CaBi2O6 in P-31m / BLYP+D3(BJ) (remark: doubtful: it relaxed to a cell whose proportions differ from the given one's by over 8%) / lowest optical phonon at the zone centre (negative if imaginary): 49.19 cm⁻¹
TaSiC2 in P6_3mc / SevenNet-l3i5 (machine-learned potential) (remark: without LO-TO splitting) / highest zone-center phonon frequency: 752 cm-1
MoTiSiC3 in P3m1 / r²SCAN / lowest optical phonon at the zone centre (negative if imaginary): 80.59 cm⁻¹
AgMn2AlO4 in I-42m / HSE06 (remark: not the ground state) / volume: 13.0 Å³/atom
In2Ga4PAs5 in Pmm2 / AM05 / calculated band gap: 0.23 eV
BaSrMgIn in F-43m / BEEF-vdW / formation energy: -0.26 eV/atom
Sc2SiTe in R-3m, biaxial ε∥ = -1%, (10-10) plane / r²SCAN (remark: without LO-TO splitting) / highest zone-center phonon frequency: 319 cm-1
ordered Mg0.8Zn0.2O in I4/mmm / PBEsol (remark: without LO-TO splitting) / highest zone-center phonon frequency: 629 cm-1
ScAlGa in I4/mmm / r²SCAN+rVV10 / density of states within about 0.2 eV of the Fermi level: 0.478 states/eV per atom
strontium dioxide in Immm / LDA / static dielectric constant: 8.8
ordered Mg0.5Zn0.5In2O4 in F-43m, ε = -2.25% along [111], all other strain components zero / r²SCAN / mean distance to the nearest neighbour: 2.050 Å / shortest distance from O to its first shell of neighbours: 1.993 Å / longest distance from O to its first shell of neighbours: 2.173 Å
LiBGeO4 in I-4 / r²SCAN / calculated smallest direct gap: 5.768 eV
KLi2LaAs2 in C2/m / PBEsol / volume: 24.0 Å³/atom
Zr4O in Pm-3m / MACE-MPA-0 (machine-learned potential) / lowest optical phonon at the zone centre (negative if imaginary): 34.52 cm⁻¹
ordered ZnS0.6Se0.4 in I-4m2 / PBEsol (remark: without LO-TO splitting) / highest zone-center phonon frequency: 321 cm-1
PbB2SnO6 in R-3 / LDA (remark: doubtful: it includes the strain energy of another functional's geometry) / formation energy: -2.30 eV/atom
ordered AuBr0.5I0.5 in P-42_1m / HSE06+D3(BJ) (remark: doubtful: it relaxed to a cell whose proportions differ from the given one's by over 8%) / volume: 28.9 Å³/atom
MgPbSn2Te4 in P2/m, biaxial ε∥ = +4.5%, (001) plane / SCAN / energy relative to the unstrained cell: 24.18 meV/atom / mean in-plane stress, positive in tension: 2.649 GPa
K2TiH6 in P-62m / PET-OMat-S+D3(BJ) (machine-learned potential) / elastic constant C44: 32.09 GPa / Poisson's ratio (Hill average): 0.159 / longitudinal speed of sound in a polycrystal: 6.439 km/s / transverse speed of sound in a polycrystal: 4.101 km/s / elastic Debye temperature: 602.2 K
CaRhN in P4_2/mmc / PBEsol (remark: without LO-TO splitting) / highest zone-center phonon frequency: 840 cm-1
β-gallium sesquioxide, biaxial ε∥ = +1.2%, (100) plane / PBEsol (remark: without LO-TO splitting) / highest zone-center phonon frequency: 722 cm-1; vs experiment: unstrained Ga2O3 (monoclinic beta, C2/m): highest zone-centre phonon 766.9 cm⁻¹ (single crystal, 293 K, polarized micro-Raman)
ordered K0.5Li0.5GaS2 in I-4 / r²SCAN / hole mass (harmonic mean over directions): 1.071 m_e
MgS in Pmmn, on the lattice of MgSe / M08-HX / calculated band gap: 5.52 eV
Cr2Se3 in R-3c / PBEsol+SOC / net magnetic moment: 1.20 μB/atom